Calculated properties

crystal	space group	case	method	remark	result	expt.
NaCdAs	Pnma	-	DFT-r2SCAN	-	a-axis length 7.546 angstrom; unit-cell edge length b 4.464 angstrom; lattice parameter c 8.069 angstrom; crystallographic density D_x 5.140 g/cc; average nearest-neighbour interatomic distance 2.823 angstrom; shortest interatomic distance d_min 2.728 angstrom	a = 7.576, b = 4.471, c = 8.044 Å (diffraction, on the paper's own axes)
Ca₂AgSi₃	Fmmm	Pd_{Ag}, 1 in 4	DFT-PBEsol	-	energy of substitution -1.28 eV	-
Sr₂Pd₄As₃	I4̄m2	-	DFT-r2SCAN	-	a-axis length 4.318 angstrom; lattice parameter c 20.10 angstrom; crystallographic density D_x 7.317 g/cc; average nearest-neighbour interatomic distance 2.658 angstrom; shortest interatomic distance d_min 2.423 angstrom	-
SrAg₂Zn	R3m	V_{Zn} (q = 0), 32-atom cell	DFT (LDA)	-	density of electronic states g(E) within roughly 0.4 eV on either side of the Fermi level 0.435 states/eV per atom	-
RbClF	I4/mmm	-	rSCAN	doubtful	direction-averaged hole mass m_h (harmonic mean) 4.008 mₑ	-
Zn₄S₂SeTe	I4̄	As_{Se}, 1 in 5	DFT-r2SCAN	-	calculated largest gap near E_F 1.570 eV; calculated HOMO-LUMO energy gap ΔE_HL 0.136 eV	-
Ti₄Ru₅Si	P4/mmm	(110)-oriented surface, 8.6 Å film	DFT-HSE06	-	workfunction 4.67 eV	-
Fe₁₀Co₁₂AlIn	C2/m	-	PET-OMat-S (machine-learned potential)	-	formation energy -0.08 eV/atom	-
AgCu₈	R3̄	(101̄1)-oriented surface, 15.1 Å film	DFT-PBEsol	-	surface energy γ 1.91 J/m²	-
TiTaPt2Al4	Pmm2	-	DFT-HSE06	-	density of electronic states g(E) within roughly 0.4 eV on either side of the Fermi level 0.457 states/eV per atom	-
Mn5Si3-type Zr5Si3	P63/mcm	Ru substituting for Zr (8-fold site), 10% Ru	r²SCAN+SOC	-	density of electronic states g(E) within roughly 0.4 eV on either side of the Fermi level 0.530 states/eV per atom	-
Ba₂CoNiGa₄	P1̄	-	DFT-PBEsol	-	volume per atom 21.0 Å³/atom	-
Ta3NbC2N2	P-6m2	neutral Nb vacancy, 32-atom cell	EV93	-	density of electronic states g(E) within roughly 0.4 eV on either side of the Fermi level 0.417 states/eV per atom	-
MgY₃Sc₃Se₈	R3̄m	V_{Se} (q = 0) (6-fold site), 30-atom cell	HSEsol	-	density of electronic states g(E) within roughly 0.4 eV on either side of the Fermi level 0.272 states/eV per atom	-
Y₂IrNi	P2₁/m	(100)-oriented surface, 5.2 Å film	DFT-PBEsol	-	density of electronic states g(E) within roughly 0.2 eV on either side of the Fermi level 0.734 states/eV per atom	-
Hf₃TiP₄	-	slab cut parallel to the (112̄0) plane, about 7 Å thick, with Sb for the outermost P	HSEsol	-	calculated energy gap 0.00 eV	-
UNi₂As₂	P4/nmm	(100)-oriented surface, 8.3 Å film	BEEF-vdW	doubtful: it includes the strain energy of another functional's geometry	surface energy γ 0.90 J/m²	-
Sc₄AsTe₃	Cmmm	Sb_{As}, 1 in 4	DFT-r2SCAN	-	energy of substitution 1.09 eV	-
NbAu2Zn3	P4/mmm	(110) surface, 8.1 Å film	DFT-HSE06	doubtful: it includes the strain energy of another functional's geometry	surface energy γ 1.30 J/m²	-
CuIrS₂	R3̄m	(112̄0)-oriented surface, 7.1 Å film	DFT-HSE06	-	EA 4.62 eV	-
PdAl2	Fm-3m	Li substituting for Pd, 1 in 8	r²SCAN+rVV10	-	energy of substitution 2.65 eV	-
BaCrS₃	P6₃/mmc	-	SevenNet-l3i5 (machine-learned potential)	-	stiffness matrix element C11 66.67 GPa; stiffness matrix element C12 35.58 GPa; stiffness matrix element C13 24.59 GPa; stiffness matrix element C33 66.57 GPa; stiffness matrix element C44 -4.30 GPa	-
Sb₃AsSe₆	P2₁/m	atomically thin sheet, 2 layers	DFT (LDA)	-	ionisation energy 5.04 eV	-
Ca₂RhPdSn₄	Amm2	Ag_{Rh}, 1 in 4	MACE-MPA-0 (machine-learned potential)	-	energy of substitution 1.25 eV	-